Computed values

Formula; Space group; Case; Method; Remark; Result; expt.
Zn4O3S; I-42m; at 12 GPa; GGA-PBEsol; -; calculated band gap 0.9 eV; -
TaNbAs4; Cm; -; WC; -; V/N 18 Å³/atom; -
MgHfNiPd; Cmm2; -; r²SCAN; -; ΔE_f -0.5 eV per atom; -
LiMgInO3; Imm2, No. 44; -; SG4; -; V/N 10 Å³/atom; -
Au2Ag2Al; I4/mmm; -; MS-PBEl; -; ΔE_f -0.3 eV per atom; -
6H-silicon carbide; P63mc, No. 186; P = 2.5 GPa; r²SCAN; -; V/N 10 Å³/atom; SiC (6-layer polytype, P63mc) at ambient pressure: volume = 10.36 Å³/atom (diffraction)
Ni2AuCu3; P4/mmm; -; HISS; -; density of states within about 0.2 eV of the Fermi energy 0.204 states/eV per atom; -
B2NP; P-4m2; +3% biaxial strain in the (110) plane, other dimensions held; r²SCAN; -; minimum optical phonon frequency ω_min at the Γ point (imaginary modes negative) 250.3 cm-1; -
titanium orthosilicate; Cmmm, No. 65; shear strain of +3% between the [010] and [001] directions; PET-MAD-S 1.6 (machine-learned potential); -; "Tr(κ_L)/3 at room temperature 22.15 W/(m K); directionally averaged lattice thermal conductivity at room temperature without isotope scattering 22.32 W/(m K)"; -
La2PdTe; R-3m, No. 166; -; HSE; -; "density of states within about 0.2 eV of the Fermi energy 0.403 states/eV per atom; ⟨v_F⟩ 2.123 10⁵ m/s"; -
wurtzite AlN; P63mc; -; HSE; -; calculated band gap 5.6 eV; band gap = 6.23 eV (300 K)
MgNiPtZn; F-43m, No. 216; -; rMS-RPBEl; doubtful: the cells may be in different spin or electronic states, so their differences needn't come from the stated change; "density of states within about 0.2 eV of the Fermi energy 0.480 states/eV per atom; ⟨v_F⟩ 5.236 10⁵ m/s"; -
GeSiC; Imm2, No. 44; uniaxially strained by +3% along [100]; HSE12; -; "E_strain 10.99 meV/atom; σ (uniaxial, tension positive) 8.137 GPa"; -
Ba2ZnGa; P4/mmm, No. 123; -; HSE; -; calculated band gap 0.0 eV; -
Zr4PbGe; Imma, No. 74; -; LDA; doubtful: it includes the strain energy of another functional's geometry; ΔE_f -0.5 eV per atom; -
ordered CrSn1.5Ge0.5; Amm2, No. 38; -; GGA-PBEsol; doubtful: it relaxed to a cell whose proportions differ from the given one's by over 8%; "polycrystalline longitudinal sound velocity 4.950 km/s; transverse elastic wave velocity in the polycrystal 2.839 km/s; Debye temperature (elastic) 364.1 K"; -
Co3InN; Pm-3m, No. 221; -; HSE; -; V/N 11 Å³/atom; -
ordered In0.6Ga0.4As0.8Sb0.2; R3m, No. 160; P = 3 GPa; r²SCAN; -; volume change -4.625 %; -
RbIrS2; P-3m1, No. 164; -; GGA-PBEsol; -; "hole effective mass (harmonic mean over directions) 0.891 m₀; G_H 41.31 GPa; isotropic Young's modulus in the Voigt–Reuss–Hill (VRH) scheme 105.2 GPa; c11 160.0 GPa; c12 56.70 GPa"; -
TaZnGe2; P4/mmm, No. 123; -; MS1; -; ΔE_f 0.1 eV per atom; -
HgPb2Br4; C2/m, No. 12; -; r²SCAN; -; calculated smallest direct gap 1.869 eV; -
lonsdaleite (C); P63/mmc; -; GFN1-xTB (tight binding); -; calculated band gap 5.7 eV; C (diamond, Fd-3m): band gap = 5.3 eV (298 K)
BaCa2S3; Immm, No. 71; -; HSE; doubtful; average electron effective mass 0.42 m₀; -
Hg4Ag3; I4/mmm, No. 139; -; r2SCAN+SOC; -; density of states within about 0.2 eV of the Fermi energy 0.297 states/eV per atom; -